Calculated properties

LuYAl2O6 in P4/mmm, at 3 GPa; PBEsol; cell parameter a 3.658 Å; lattice parameter c 7.315 Å; mass per unit volume 7.021 g/cc; mean nearest-neighbour distance 1.979 Å; shortest O–X distance (X in the first shell) 1.823 Å; d_max from O to its first coordination shell 1.835 Å
GaBNAs in P3m1, at 1.5 GPa; rev-vdW-DF2; cell parameter a 2.647 Å; lattice parameter c 9.054 Å; mass per unit volume 5.122 g/cc; mean nearest-neighbour distance 2.088 Å; shortest Ga–X distance (X in the first shell) 2.647 Å; d_max from Ga to its first coordination shell 2.896 Å
CaCu5-type LaCo5 in P6/mmm, biaxially strained by +2.4% in the (11-20) plane; PBEsol; cell parameter a 4.980 Å; lattice parameter c 4.019 Å; mass per unit volume 8.575 g/cc; mean nearest-neighbour distance 2.483 Å; shortest Co–X distance (X in the first shell) 2.391 Å; d_max from Co to its first coordination shell 2.552 Å [lab value: unstrained LaCo5 (CaCu5 type, P6/mmm): a = 5.105, c = 3.996 Å; unstrained LaCo5 (P6/mmm): density = 8.03 g/cm³ (approximate)]
TiSnS2Se2 in Cm, uniaxial strain ε = -1.2% along [100]; PBE; cell parameter a 12.56 Å; b 7.682 Å; lattice parameter c 7.129 Å; mass per unit volume 4.458 g/cc; mean nearest-neighbour distance 2.489 Å; shortest S–X distance (X in the first shell) 2.321 Å
PdNi3Si4 in Pm, biaxially strained by +3% in the (001) plane; PBEsol; cell parameter a 5.406 Å; b 3.451 Å; lattice parameter c 5.526 Å; mass per unit volume 6.360 g/cc; mean nearest-neighbour distance 2.311 Å; shortest Ni–X distance (X in the first shell) 2.257 Å
Hf2ZrTiO8 in I-42m, biaxially strained by +2% in the (001) plane; PBE; cell parameter a 5.146 Å; lattice parameter c 10.39 Å; mass per unit volume 7.531 g/cc; mean nearest-neighbour distance 2.003 Å; shortest Ti–X distance (X in the first shell) 1.875 Å; d_max from Ti to its first coordination shell 1.875 Å
Bi2ZrWO8 in C2, biaxially strained by -2.4% in the (010) plane; PBEsol; cell parameter a 6.934 Å; b 11.49 Å; lattice parameter c 5.001 Å; mass per unit volume 8.796 g/cc; mean nearest-neighbour distance 1.993 Å; shortest Zr–X distance (X in the first shell) 1.988 Å
BaSrRu2O6 in Amm2, biaxially strained by -0.5% in the (010) plane; PBEsol; cell parameter a 7.416 Å; b 3.250 Å; lattice parameter c 10.25 Å; mass per unit volume 7.035 g/cc; mean nearest-neighbour distance 2.100 Å; shortest Ru–X distance (X in the first shell) 1.922 Å
Ag2In in P63/mmc, at 6 GPa; PBE; cell parameter a 4.725 Å; lattice parameter c 5.712 Å; mass per unit volume 9.941 g/cc; mean nearest-neighbour distance 2.771 Å; average first-shell bond length around the Ag site 3.001 Å
Al3NPSb in Cm; r2SCAN; cell parameter a 12.57 Å; b 3.700 Å; lattice parameter c 5.268 Å; mass per unit volume 3.694 g/cc; mean nearest-neighbour distance 2.119 Å; ∠(a, c) of the conventional cell 114.7 deg
Zr2TiNiSi4 in Pm, biaxially strained by -1% in the (010) plane; PBEsol; cell parameter a 5.008 Å; b 3.703 Å; lattice parameter c 6.760 Å; mass per unit volume 5.405 g/cc; mean nearest-neighbour distance 2.428 Å; shortest Ti–X distance (X in the first shell) 2.531 Å
rutile TiO2, at 4.5 GPa; PBE; cell parameter a 4.608 Å; lattice parameter c 2.959 Å; mass per unit volume 4.221 g/cc; mean nearest-neighbour distance 1.954 Å [lab value: TiO2 (rutile, P42/mnm) at ambient pressure: a = 4.585, c = 2.953 Å, density = 4.2 g/cm³ (293 K)]
CdZnSSe in Pmm2, biaxially strained by +1% in the (010) plane; PBE; cell parameter a 4.115 Å; b 4.090 Å; lattice parameter c 5.945 Å; mass per unit volume 4.793 g/cc; mean nearest-neighbour distance 2.474 Å; shortest Se–X distance (X in the first shell) 2.490 Å
SnSb2S2Te2 in R3m, +1.2% biaxial strain in the (0001) plane; rev-vdW-DF2; cell parameter a 4.210 Å; lattice parameter c 38.72 Å; mass per unit volume 5.712 g/cc; mean nearest-neighbour distance 2.882 Å; shortest S–X distance (X in the first shell) 2.756 Å; d_max from S to its first coordination shell 3.154 Å
TiNb2CN2 in I4mm; PBE; cell parameter a 3.111 Å; lattice parameter c 13.16 Å; mass per unit volume 7.136 g/cc; mean nearest-neighbour distance 2.154 Å; shortest Nb–X distance (X in the first shell) 2.181 Å; d_max from Nb to its first coordination shell 2.270 Å
PdNiSi2 in Pmn21, uniaxial strain ε = +2% along [001]; LDA; cell parameter a 3.332 Å; b 5.337 Å; lattice parameter c 5.900 Å; mass per unit volume 7.006 g/cc; mean nearest-neighbour distance 2.325 Å; shortest Si–X distance (X in the first shell) 2.321 Å
α-BiFeO3, biaxially strained by +1.5% in the (0001) plane; PBEsol; cell parameter a 5.628 Å; lattice parameter c 13.46 Å; mass per unit volume 8.438 g/cc; mean nearest-neighbour distance 2.019 Å; shortest O–X distance (X in the first shell) 1.948 Å; d_max from O to its first coordination shell 2.470 Å [lab value: unstrained BiFeO3 (R3c): density = 8.37 g/cm³; unstrained BiFeO3 (rhombohedrally distorted perovskite, R3c): a = 5.571, c = 13.868 Å (single crystal, 300 K, hexagonal setting, single-crystal X-ray diffraction)]
Pb2ZrSnO6 in Amm2, biaxially strained by -2% in the (001) plane; PBEsol; cell parameter a 4.044 Å; b 8.046 Å; lattice parameter c 8.503 Å; mass per unit volume 8.646 g/cc; mean nearest-neighbour distance 2.111 Å; shortest Sn–X distance (X in the first shell) 2.017 Å
BeZnSnGeP4 in I-4; PBEsol; cell parameter a 5.398 Å; lattice parameter c 10.76 Å; mass per unit volume 4.128 g/cc; mean nearest-neighbour distance 2.253 Å; shortest Be–X distance (X in the first shell) 2.164 Å; d_max from Be to its first coordination shell 2.164 Å
Nb2CN in Pm; r2SCAN; cell parameter a 6.293 Å; b 3.147 Å; lattice parameter c 8.934 Å; mass per unit volume 7.953 g/cc; mean nearest-neighbour distance 2.186 Å; ∠(a, c) of the conventional cell 90.22 deg
Sn4ZnSe5 in I4/mmm, at 1 GPa; r2SCAN; cell parameter a 4.206 Å; lattice parameter c 29.40 Å; mass per unit volume 5.969 g/cc; mean nearest-neighbour distance 2.674 Å; shortest Se–X distance (X in the first shell) 2.478 Å; d_max from Se to its first coordination shell 3.283 Å
Ta3Nb3Pb2 in Pmm2; PBEsol; cell parameter a 5.264 Å; b 5.348 Å; lattice parameter c 5.311 Å; mass per unit volume 13.73 g/cc; mean nearest-neighbour distance 2.703 Å
WAg in Cmmm, at 2.5 GPa; PBEsol (remark: doubtful); cell parameter a 3.045 Å; d_max from W to its first coordination shell 3.239 Å
Sn3GeSe4 in Pm; r²SCAN+rVV10; cell parameter a 4.575 Å; b 4.043 Å; lattice parameter c 11.39 Å; mass per unit volume 5.870 g/cc; mean nearest-neighbour distance 2.683 Å; ∠(a, c) of the conventional cell 90.17 deg
LaIr2 in Fd-3m; PBE; cell parameter a 7.736 Å; mass per unit volume 15.02 g/cc; mean nearest-neighbour distance 2.892 Å; shortest Ir–X distance (X in the first shell) 2.735 Å; d_max from Ir to its first coordination shell 2.735 Å [lab value: a = 7.688 Å (C15 Cu2Mg type)]
AlB2N3 in Fmm2; rev-vdW-DF2; cell parameter a 6.307 Å; b 8.166 Å; lattice parameter c 4.690 Å; mass per unit volume 2.492 g/cc; mean nearest-neighbour distance 1.518 Å
AgCu11Al4 in P-4m2, at 6 GPa; PBE; cell parameter a 3.639 Å; lattice parameter c 15.05 Å; mass per unit volume 7.620 g/cc; mean nearest-neighbour distance 2.573 Å; shortest Ag–X distance (X in the first shell) 2.573 Å; d_max from Ag to its first coordination shell 2.712 Å
Sn3S5Se in P3m1, at 0.5 GPa; PBE+D3(BJ); cell parameter a 3.689 Å; lattice parameter c 17.28 Å; mass per unit volume 4.855 g/cc; mean nearest-neighbour distance 2.598 Å; shortest Sn–X distance (X in the first shell) 2.585 Å; d_max from Sn to its first coordination shell 2.684 Å
ScTaO4 in Cmc21, +1% biaxial strain in the (001) plane; PBEsol; cell parameter a 3.755 Å; b 15.84 Å; lattice parameter c 5.166 Å; mass per unit volume 6.266 g/cc; mean nearest-neighbour distance 1.961 Å; shortest Sc–X distance (X in the first shell) 2.067 Å
Pt3PdSi4 in Pm, biaxially strained by +0.75% in the (010) plane; LDA; cell parameter a 5.581 Å; b 3.537 Å; lattice parameter c 5.971 Å; mass per unit volume 11.33 g/cc; mean nearest-neighbour distance 2.419 Å; shortest Pt–X distance (X in the first shell) 2.410 Å
WC-type NbN; PBEsol; cell parameter a 2.934 Å; lattice parameter c 2.856 Å; mass per unit volume 8.340 g/cc; mean nearest-neighbour distance 2.215 Å; shortest N–X distance (X in the first shell) 2.215 Å; d_max from N to its first coordination shell 2.215 Å [lab value: a = 2.95, c = 2.772 Å (WC type, N-deficient, NbN0.80-NbN0.90); NbN (phase not stated): density = 8470 kg/m³]
HfZr2O6 in P-3m1; PBEsol; cell parameter a 3.569 Å; lattice parameter c 8.743 Å; mass per unit volume 7.867 g/cc; mean nearest-neighbour distance 2.179 Å